Computed values

r2SCAN+U+rVV10 predicts that NiTa2O6 [P42/mnm] has a maximum local magnetic moment of 1.71 Bohr magnetons, a saturation magnetisation μ_0M_s of 0.00 T and a lowest energy among non-FM spin configurations, referenced to FM of -4 meV per magnetic atom. Experiment gives NiTa2O6 (P42/mnm) an ordered moment of 1.93 μB (for Ni, at 2 K, by neutron diffraction, on a powder).
r2SCAN+rVV10 predicts that NiVF$_{6}$ [R$\bar{3}$] has a maximum local magnetic moment of 1.71 Bohr magnetons and a saturation magnetisation μ_0M_s of 0.00 T.
r²SCAN gives CoGa7Si8O28 [P1] a maximum local magnetic moment of 2.84 Bohr magnetons, a saturation magnetisation μ_0M_s of 0.00 T and a lowest energy among non-FM spin configurations, referenced to FM of -2 meV per magnetic atom.
r2SCAN+U gives Mn$_{16}$SnSi$_{15}$O$_{48}$ [P1] a maximum local magnetic moment of 4.24 Bohr magnetons, a saturation magnetisation μ_0M_s of 0.00 T and a lowest energy among non-FM spin configurations, referenced to FM of -15 meV per magnetic atom.
r2SCAN+rVV10 predicts that Ti$_{8}$Sn [I4/mmm] (remark: the magnetic order is undecided) has a maximum local magnetic moment of 0.44 Bohr magnetons, a saturation magnetisation μ_0M_s of 0.00 T, a magnitude of the spin polarization at the Fermi level of 0.00 % and a lowest energy among non-FM spin configurations, referenced to FM of -2 meV per magnetic atom.
r2SCAN+rVV10 gives CoHF$_{3}$ [P2$_{1}$/c] a maximum local magnetic moment of 2.60 Bohr magnetons, a saturation magnetisation μ_0M_s of 0.00 T and a lowest energy among non-FM spin configurations, referenced to FM of -31 meV per magnetic atom.
r2SCAN+rVV10 gives FeB-type LaSi a maximum local magnetic moment of 0.08 Bohr magnetons, a saturation magnetisation μ_0M_s of 0.00 T, a magnitude of the spin polarization at the Fermi level of 0.00 % and a lowest energy among non-FM spin configurations, referenced to FM of -7 meV per magnetic atom.
r²SCAN gives CrPt11Ge24 [P2/m] a maximum local magnetic moment of 2.76 Bohr magnetons, a saturation magnetisation μ_0M_s of 0.00 T, a magnitude of the spin polarization at the Fermi level of 0.00 % and a lowest energy among non-FM spin configurations, referenced to FM of -12 meV per magnetic atom.
r²SCAN gives Ti6ZnGa [Pmm2] a maximum local magnetic moment of 0.69 Bohr magnetons, a saturation magnetisation μ_0M_s of 0.00 T, a magnitude of the spin polarization at the Fermi level of 0.00 % and a lowest energy among non-FM spin configurations, referenced to FM of -15 meV per magnetic atom.
r²SCAN predicts that Ti$_{3}$ZnO [Pm$\bar{3}$m] has a maximum local magnetic moment of 0.38 Bohr magnetons, a saturation magnetisation μ_0M_s of 0.00 T, a magnitude of the spin polarization at the Fermi level of 0.00 % and a lowest energy among non-FM spin configurations, referenced to FM of -9 meV per magnetic atom.
r²SCAN predicts that CuSe$_{6}$Br$_{2}$ [P$\bar{1}$] has a maximum local magnetic moment of 0.40 Bohr magnetons, a saturation magnetisation μ_0M_s of 0.00 T and a lowest energy among non-FM spin configurations, referenced to FM of -8 meV per magnetic atom.
r2SCAN+U predicts that SrCu3Sn4O12 [Im-3] has a maximum local magnetic moment of 0.70 Bohr magnetons, a saturation magnetisation μ_0M_s of 0.15 T and a lowest energy among non-FM spin configurations, referenced to FM of 1 meV per magnetic atom.
r²SCAN predicts that SrLa31 [Pm-3m] has a maximum local magnetic moment of 0.58 Bohr magnetons, a saturation magnetisation μ_0M_s of 0.00 T, a magnitude of the spin polarization at the Fermi level of 0.00 % and a lowest energy among non-FM spin configurations, referenced to FM of -72.5 meV per magnetic atom.
HSE06 predicts that PuNbO$_{4}$ [C2/c] has a maximum local magnetic moment of 4.47 Bohr magnetons, a saturation magnetisation μ_0M_s of 0.00 T and a lowest energy among non-FM spin configurations, referenced to FM of -8 meV per magnetic atom.
r2SCAN+rVV10 gives DyCrSe$_{3}$ [Pnma] (remark: 4f moments left out; the magnetic order is undecided) a maximum local magnetic moment of 2.87 Bohr magnetons, a saturation magnetisation μ_0M_s of 0.00 T and a lowest energy among non-FM spin configurations, referenced to FM of -1 meV per magnetic atom.
r²SCAN gives Cs$_{8}$Hg$_{7}$RhH$_{8}$F$_{48}$ [Cm] (remark: the magnetic order is undecided) a maximum local magnetic moment of 0.84 Bohr magnetons, a saturation magnetisation μ_0M_s of 0.02 T, a magnitude of the spin polarization at the Fermi level of 14 % and a lowest energy among non-FM spin configurations, referenced to FM of 0.0 meV per magnetic atom.
r²SCAN gives Ba$_{8}$Ta$_{7}$WO$_{16}$N$_{8}$ [P4mm] a maximum local magnetic moment of 0.25 Bohr magnetons, a saturation magnetisation μ_0M_s of 0.00 T and a lowest energy among non-FM spin configurations, referenced to FM of -52 meV per magnetic atom.
r²SCAN gives CeFeB$_{4}$ [Pbam] a maximum local magnetic moment of 2.01 Bohr magnetons, a saturation magnetisation μ_0M_s of 0.35 T, a magnitude of the spin polarization at the Fermi level of 43 % and a lowest energy among non-FM spin configurations, referenced to FM of 8 meV per magnetic atom.
r²SCAN gives Ga3Ir(NO2)4(NO3)16 [P1] (remark: the magnetic order is undecided) a maximum local magnetic moment of 1.00 Bohr magnetons, a saturation magnetisation μ_0M_s of 0.02 T and a lowest energy among non-FM spin configurations, referenced to FM of 0.0 meV per magnetic atom.
r2SCANh predicts that Sr$_{20}$Au$_{7}$SbO$_{32}$ [I$\bar{4}$2m] (remark: the magnetic order is undecided) has a maximum local magnetic moment of 0.19 Bohr magnetons and a saturation magnetisation μ_0M_s of 0.03 T.
r²SCAN predicts that Zn4Sn3WP16O48 [P1] (remark: the magnetic order is undecided) has a maximum local magnetic moment of 0.95 Bohr magnetons, a saturation magnetisation μ_0M_s of 0.02 T and a lowest energy among non-FM spin configurations, referenced to FM of 0.0 meV per magnetic atom.
r2SCAN+U+rVV10 gives CaLaFeWO$_{6}$ [P1] a maximum local magnetic moment of 3.41 Bohr magnetons, a saturation magnetisation μ_0M_s of 0.00 T and a lowest energy among non-FM spin configurations, referenced to FM of -30 meV per magnetic atom.
r²SCAN gives CeCuIn [P-62m] (remark: the magnetic order is undecided) a maximum local magnetic moment of 1.05 Bohr magnetons, a saturation magnetisation μ_0M_s of 0.22 T, a magnitude of the spin polarization at the Fermi level of 51 % and a lowest energy among non-FM spin configurations, referenced to FM of 0.0 meV per magnetic atom.
r²SCAN gives MnGaSi [P4/nmm] a maximum local magnetic moment of 2.39 Bohr magnetons, a saturation magnetisation μ_0M_s of 0.62 T, a magnitude of the spin polarization at the Fermi level of 35 % and a lowest energy among non-FM spin configurations, referenced to FM of 35 meV per magnetic atom.
r2SCAN+U predicts that LiTi$_{4}$VO$_{8}$ [C2/m] (remark: the magnetic order is undecided) has a maximum local magnetic moment of 2.13 Bohr magnetons, a saturation magnetisation μ_0M_s of 0.08 T and a lowest energy among non-FM spin configurations, referenced to FM of -84 meV per magnetic atom.
r2SCANh gives Ag$_{4}$ZrIr$_{3}$(SO$_{4}$)$_{8}$ [P$\bar{1}$] (remark: the magnetic order is undecided) a maximum local magnetic moment of 0.56 Bohr magnetons and a saturation magnetisation μ_0M_s of 0.02 T.
r2SCAN+rVV10 gives RbWOBr$_{4}$ [C2/m] a maximum local magnetic moment of 0.40 Bohr magnetons, a saturation magnetisation μ_0M_s of 0.00 T and a lowest energy among non-FM spin configurations, referenced to FM of -2 meV per magnetic atom.
r²SCAN predicts that Ta$_{4}$CoC$_{2}$ [Cmcm] has a maximum local magnetic moment of 1.06 Bohr magnetons, a saturation magnetisation μ_0M_s of 0.00 T, a magnitude of the spin polarization at the Fermi level of 0.00 % and a lowest energy among non-FM spin configurations, referenced to FM of -10 meV per magnetic atom.
r2SCAN+rVV10 predicts that TaFeSi [Pnma] has a maximum local magnetic moment of 2.14 Bohr magnetons, a saturation magnetisation μ_0M_s of 0.00 T, a magnitude of the spin polarization at the Fermi level of 0.00 % and a lowest energy among non-FM spin configurations, referenced to FM of -83 meV per magnetic atom.
PBEsol predicts that Y2V2O7 [I-4m2] has a maximum local magnetic moment of 0.78 Bohr magnetons, a saturation magnetisation μ_0M_s of 0.19 T, a magnitude of the spin polarization at the Fermi level of 100 % and a lowest energy among non-FM spin configurations, referenced to FM of 19 meV per magnetic atom.
r2SCAN+rVV10 gives BiMg$_{2}$FeO$_{6}$ [R3] a maximum local magnetic moment of 3.84 Bohr magnetons, a saturation magnetisation μ_0M_s of 0.00 T and a lowest energy among non-FM spin configurations, referenced to FM of -26 meV per magnetic atom.
r²SCAN gives Ho2Mn2O7 [Fd-3m] (remark: 4f moments left out) a maximum local magnetic moment of 2.58 Bohr magnetons, a saturation magnetisation μ_0M_s of 0.58 T and a lowest energy among non-FM spin configurations, referenced to FM of 1 meV per magnetic atom. When it is measured, the saturation moment per atom is 1.127 μB (powder, SQUID saturation magnetisation at 5 K).